Simulation summary

We ran GGA-PBEsol on NaRb2TlCl6 (space group R-3, No. 148) and found that its formation energy per atom is -1.51 eV atom⁻¹.
We ran r²SCAN on Hf3NbCN3 (space group Pmm2, No. 25) and found that its formation energy per atom is -1.59 eV atom⁻¹.
When MgY2Cu (space group P4mm, No. 99) is calculated with LAK, the formation energy per atom is -0.03 eV atom⁻¹.
We ran optB88-vdW on TaMoW2 (space group Fm-3m) and found that its formation energy per atom is -0.08 eV atom⁻¹.
We ran r²SCAN on Mn2PtNi9 (space group P-3m1, No. 164) and found that its formation energy per atom is -0.15 eV atom⁻¹.
When ZrAl2Ga (space group I4/mmm, No. 139) is calculated with OFR2, the formation energy per atom is -0.51 eV atom⁻¹.
We ran HSE on Hf2Rh6C (space group Fm-3m, No. 225) (remark: doubtful: it includes the strain energy of another functional's geometry) and found that its formation energy per atom is -0.92 eV atom⁻¹.
We ran r²SCAN on CuCoS2 (space group P21/m, No. 11) and found that its formation energy per atom is -0.42 eV atom⁻¹.
We ran HSE on TaRhNi2 (space group I4/mmm, No. 139) and found that its formation energy per atom is -0.43 eV atom⁻¹.
We ran PET-OMat-S (machine-learned potential) on Cu3BiS2Te2 (space group Cmm2, No. 35) and found that its formation energy per atom is 0.04 eV atom⁻¹.
We ran revTPSS on Mn3Mo (space group Immm, No. 71) (remark: doubtful: it includes the strain energy of another functional's geometry) and found that its formation energy per atom is 0.30 eV atom⁻¹.
We ran MS-B86bl on LiZnAs (space group P63mc, No. 186) and found that its formation energy per atom is -0.49 eV atom⁻¹.
When Y3As2 (space group R-3m) is calculated with PET-OMat-S (machine-learned potential), the formation energy per atom is -1.17 eV atom⁻¹.
We ran SevenNet-0 (machine-learned potential) on RbKI2O6 (space group Pm) and found that its formation energy per atom is -1.03 eV atom⁻¹.
When LuNiGa (space group P-6m2, No. 187) is calculated with optPBE-vdW, the formation energy per atom is -0.60 eV atom⁻¹.
In experiments on PbWO4 (I41/a), the formation enthalpy is -1121 kJ/mol (298 K, Kubaschewski's thermochemical tables). When PbWO4 (space group Cmcm, No. 63) is calculated with HSE (remark: doubtful: it includes the strain energy of another functional's geometry), the formation energy per atom is -1.80 eV atom⁻¹.
We ran optB88-vdW on Ti2TaMo3 (space group P3m1, No. 156) (remark: doubtful: it includes the strain energy of another functional's geometry) and found that its formation energy per atom is -0.12 eV atom⁻¹.
We ran GGA-PBEsol on NbWO4 (space group P2/m, No. 10) (remark: doubtful: it includes the strain energy of another functional's geometry) and found that its formation energy per atom is -1.96 eV atom⁻¹.
When ScAgTe2 (space group R3m) is calculated with LDA, the formation energy per atom is -0.77 eV atom⁻¹.
We ran LDA on In2GaBSb4 (space group Pmm2, No. 25) and found that its formation energy per atom is 0.15 eV atom⁻¹.
We ran r²SCAN on AuSnIn2 (space group Pm, No. 6) and found that its formation energy per atom is -0.08 eV atom⁻¹.
We ran r2SCAN+SOC on CsLi2F3 (space group I4/mmm, No. 139) and found that its formation energy per atom is -3.01 eV atom⁻¹.
We ran r²SCAN on ordered Ba0.5Sr0.5Mg2AuAg (space group Amm2, No. 38) and found that its formation energy per atom is -0.43 eV atom⁻¹.
We ran r2SCAN+rVV10 on Zr2SnS6 (space group C2/m) and found that its formation energy per atom is -1.41 eV atom⁻¹.
When Ra3SrO4 (space group Cmmm, No. 65) is calculated with r²SCAN, the formation energy per atom is -2.59 eV atom⁻¹.
We ran r²SCAN on ordered Cu3Se1.5S0.5 (space group R3, No. 146) and found that its formation energy per atom is -0.17 eV atom⁻¹.
When InAl3P3Bi (space group P3m1, No. 156) is calculated with r²SCAN, the formation energy per atom is -0.37 eV atom⁻¹.
We ran GGA-PBEsol on ordered InAs0.2Sb0.8 (space group I-4m2, No. 119) and found that its formation energy per atom is -0.08 eV atom⁻¹.
When HfScInAl (space group I4/mmm) is calculated with r²SCAN, the formation energy per atom is -0.38 eV atom⁻¹.
When TiIrCo2 (space group P4/mmm, No. 123) is calculated with HSE (remark: doubtful: it includes the strain energy of another functional's geometry), the formation energy per atom is -0.14 eV atom⁻¹.
We ran r²SCAN on YRuSi (space group P4/nmm, No. 129) and found that its formation energy per atom is -0.90 eV atom⁻¹.
When Ni2CuIn (space group P4/mmm, No. 123) is calculated with vdW-DF-cx, the formation energy per atom is -0.01 eV atom⁻¹.